Simulation summary

Crystal & Space group & Case & experiment & Theory & Remark & Result \\
\hline
ordered Sn$_{0.125}$Si$_{0.875}$ & Pmm2 & - & - & GGA-PBEsol & - & mean atomic volume 21.6 Å³/atom \\
Mn2OSe & P-4m2 & - & - & GGA-PBEsol & - & theoretical band-gap energy 0.00 eV \\
TaMo$_{2}$ & Fmmm & under biaxial strain of -0.75% in the (001) plane & - & GGA-PBE & - & D(E) averaged from about 0.2 eV below to about 0.2 eV above E$_{F}$ 0.529 states/eV per atom; E$_{strained}$ − E$_{unstrained}$ 2.249 meV per atom; avg. in-plane stress (+ = tension) -2.853 GPa \\
ordered Al$_{0.75}$Ga$_{0.25}$As & P$\bar{4}$3m & - & Al0.75Ga0.25As (alloy, F-43m): smallest direct gap 2.42 eV (300 K, Schottky barrier photoresponse) & HSE & - & theoretical direct gap E$_{g}$,dir 2.023 eV \\
β-molybdenum digermanide & I4/mmm & - & MoGe2 (phase not stated): band gap 0 eV (metallic, no gap) & rSCAN & - & theoretical band-gap energy 0.00 eV \\
In$_{3}$AlPAs$_{3}$ & R3m & under biaxial strain of -0.75% in the (0001) plane & - & PET-OMat-S+D3(BJ) (machine-learned potential) & - & mean atomic volume 26.0 Å³/atom \\
Cs2LiInBr6 & I4/mmm & - & - & GGA-PBE & - & mean atomic volume 34.0 Å³/atom \\
Li6NbAsO8 & P2 & +1% uniaxial strain along [010] & - & GGA-PBEsol & - & cell length a 4.988 Å; b-axis length 5.996 Å; c-axis length 5.060 Å; mass per unit volume 3.913 g/cm³; average nearest-neighbor distance ⟨d$_{NN}$⟩ 1.932 Å; shortest Li–neighbor distance in the first coordination shell 1.977 Å \\
B11 TiCu & - & - & - & LDA (VWN) & - & D(E) averaged from about 0.2 eV below to about 0.2 eV above E$_{F}$ 0.627 states/eV per atom; average band velocity magnitude at E$_{F}$ 3.820 10⁵ m/s \\
Sr$_{2}$CaMoO$_{6}$ & Fm$\bar{3}$m & - & Sr2CaMoO6 (P21/c): band gap 2.7 eV (powder, diffuse reflectance) & HSE06@PBE & - & theoretical band-gap energy 3.92 eV \\
VO2 & Pmc21 & at 3 GPa & VO2 (P21/c) at ambient pressure: volume 9.79 Å³/atom (diffraction) & GGA-PBE & not the ground state; doubtful: the cells may differ in a second way, such as a distortion that only some of them made, so their differences needn't come from the stated change & mean atomic volume 10.5 Å³/atom \\
InGaN2 & P3m1 & +0.75% uniaxial strain along [1-100] & - & PET-MAD-S 1.6 (machine-learned potential) & - & E$_{strained}$ − E$_{unstrained}$ 0.399 meV per atom; stress along the uniaxial loading direction (positive for tension) 1.390 GPa \\
Hf$_{4}$Ti$_{2}$C$_{3}$N$_{3}$ & Pm & under +6.75% shear between [001] and [010] & - & TPSS & - & D(E) averaged from about 0.4 eV below to about 0.4 eV above E$_{F}$ 0.266 states/eV per atom \\
Ti$_{6}$GaSb & P$\bar{6}$m2 & at 7.5 gigapascals & - & r²SCAN & - & dilatation ΔV/V -5.097 % \\
MnSn & P213 & on the lattice of MnGe & - & GGA-PBEsol & - & spin polarisation in the vicinity of the Fermi level 4.59 %; largest local spin magnetic moment μ$_{spin}$ 1.703 μ_B \\
HfSi$_{5}$C$_{6}$ & P3m1 & - & - & PET-OMat-S (machine-learned potential) & without LO-TO splitting & highest-frequency Γ mode without LO–TO splitting 875 cm-1 \\
cubic rubidium lead tribromide & - & at 6 gigapascals & - & GW (G0W0@PBE) & - & theoretical direct gap E$_{g}$,dir 1.585 eV \\
Ag$_{2}$MgHgAs$_{2}$S$_{6}$ & P1 & uniaxial strain ∥ [100]: +0.75% & - & HSE06+D3(BJ) & - & theoretical direct gap E$_{g}$,dir 2.541 eV \\
ScInO$_{3}$ & R$\bar{3}$ & - & - & DFT-LDA & - & G$_{VRH}$ 76.04 GPa; E$_{Hill}$ 201.4 GPa; C$_{11}$ 322.0 GPa; C$_{12}$ 171.4 GPa; C$_{13}$ 128.7 GPa \\
tetragonal strontium disilicide & - & - & - & RPBE & - & D(E) averaged from about 0.2 eV below to about 0.2 eV above E$_{F}$ 0.326 states/eV per atom \\
Ba$_{2}$HfO$_{4}$ & I4/mmm & - & - & PET-OMat-S (machine-learned potential) & without LO-TO splitting & highest-frequency Γ mode without LO–TO splitting 520 cm-1 \\
Y$_{2}$Ga$_{2}$AlInN$_{6}$ & P1 & under biaxial strain of +1.6% in the (001) plane & - & HSE06@PBE & - & theoretical direct gap E$_{g}$,dir 3.127 eV \\
TiCrP & P$\bar{6}$2m & at 15 gigapascals & TiCrP (P-62m) at ambient pressure: a = 6.4, c = 3.29 Å (diffraction) & r²SCAN & - & cell length a 6.266 Å; c-axis length 3.152 Å; mass per unit volume 6.082 g/cm³; average nearest-neighbor distance ⟨d$_{NN}$⟩ 2.349 Å; shortest P–neighbor distance in the first coordination shell 2.245 Å; maximum first-shell bond length around phosphorus 2.473 Å \\
Zr3Ag3Hg2 & Pmm2 & - & - & WC & - & D(E) averaged from about 0.2 eV below to about 0.2 eV above E$_{F}$ 0.621 states/eV per atom \\
beta-Ge3N4 & P63/m & +3% biaxial strain in the (0001) plane, other dimensions held & - & GGA-PBE & doubtful & harmonic mean of the directional hole effective masses 3.101 m₀ \\
WMoSe4 & - & sheet & - & GGA-PBE & - & electron affinity (EA) 3.76 eV \\
Cs$_{2}$SrV$_{4}$O$_{12}$ & P4/mmm & uniaxial strain ∥ [001]: -1.5% & - & GLLB-SC & doubtful & harmonic mean of the directional hole effective masses 3.277 m₀ \\
TaIrAl$_{2}$ & I$\bar{4}$m2 & uniaxial strain ∥ [110]: +2.4% & - & MACE-MPA-0 (machine-learned potential) & - & E$_{strained}$ − E$_{unstrained}$ 5.155 meV per atom; stress along the uniaxial loading direction (positive for tension) 4.309 GPa \\
Sr$_{2}$ZrTiO$_{6}$ & I4/m & at 8 gigapascals & - & GGA-PBE & - & dilatation ΔV/V -4.582 % \\
Cd$_{3}$Zn$_{3}$S$_{5}$Te & P3m1 & - & - & PET-OMat-S (machine-learned potential) & - & mean atomic volume 24.5 Å³/atom \\
Ag$_{2}$ZnSiSe$_{4}$ & P1 & - & - & GGA-PBE & - & enthalpy of formation -0.35 eV atom⁻¹ \\
ordered Ga$_{0.25}$Al$_{0.75}$N & P$\bar{4}$m2 & under biaxial strain of -3.6% in the (110) plane & Ga0.25Al0.75N (alloy, wurtzite, P63mc): band gap 5.25 eV (film, 300 K, deep-UV photoluminescence) & GW (G0W0@PBE) & - & theoretical direct gap E$_{g}$,dir 4.583 eV \\